formula & space group & case & theory & remark & result & measured \\
\hline
Sr5N2Se2 & C2/m & - & GLLB-SC & - & calculated smallest direct gap 2.496 eV & - \\
rhombohedral Ba₂BiSbO₆ & - & - & HSE06 & - & calculated electronic band gap 2.92 eV & - \\
Sc₃Ga₂Al₃N₈ & Cmm2 & - & r2SCAN & - & atomic volume 12.1 Å3/atom & - \\
BiSbSi₂O₇ & C2 & - & r2SCAN & - & median photon energy hν for optical transitions 7.795 eV & - \\
C5H5BrIN & P21/m & - & MGGAC & doubtful & CBM effective mass 3.75 m0 & - \\
C4H15B11Br6Sn & P-1 & - & r2SCAN+rVV10 & - & atomic volume 13.4 Å3/atom & - \\
Rh3Cu2Ag2 & Cmcm & - & r2SCAN & - & magnetic moment 0.07 Bohr magnetons per atom & - \\
PAt₃ & R3̄ & on the lattice of AsAt3 & PET-MAD-S 1.6+D3(BJ) (machine-learned potential) & - & c44 5.91 GPa; Poisson's ratio (Voigt–Reuss–Hill average) 0.205 & - \\
C₆Al₂Cl₁₀N₂S₄ & P1̄ & - & r2SCAN+D3(BJ) & - & atomic volume 21.8 Å3/atom & volume 22.63 Å³/atom (293 K, diffraction) \\
K2NiF4-type rubidium tetrafluorozincate & - & - & HSE06 & - & CBM effective mass 0.48 m0 & - \\
TiNiSi₂ & Cmcm & - & PBEsol & - & θD^el 545.2 K & - \\
LaSb (lanthanum antimonide) & F4̄3m & - & RPA@r2SCAN & - & ΔE (vs. Pm3̄m phase) 300.9 meV/atom & - \\
VSnNbS₆ & Cm & - & HSE06+D3(BJ) & - & maximum atom-resolved spin moment 1.606 μ_B & - \\
Sn₂H₂Cl₄ & P2₁/c & - & PBEsol+D3 & doubtful: it relaxed to a cell whose proportions differ from the given one's by over 8% & atomic volume 22.7 Å3/atom & - \\
Mn₂NiSn₃ & Cmmm & - & BEEF-vdW & - & formation energy per atom -0.02 eV atom⁻¹ & - \\
Ba5AuZn4 & P4/mmm & - & r2SCAN & - & length of lattice vector a 4.032 Å; c 20.55 Å; crystallographic density Dx 5.691 g/cm3; mean nearest-neighbor separation 3.499 Å; shortest Au–X distance (X in the first shell) 3.468 Å; first-shell Au bond distance (max.) 3.468 Å & - \\